Simulation summary

At the PBE+D3(BJ) level, β-gallium(II) selenide (space group #194) ((0001) biaxial strain, ε = -0.8%) shows a cell volume per atom of 24.1 Å^3/atom. In experiments on unstrained GaSe (P63/mmc), the volume is 24.13 Å³/atom (diffraction).
At the PET-OMat-S (machine-learned potential) level, Ag3CuIn8 (space group #21) (under uniaxial strain of -0.8% in the [100] direction) shows a cell volume per atom of 22.6 Å^3/atom.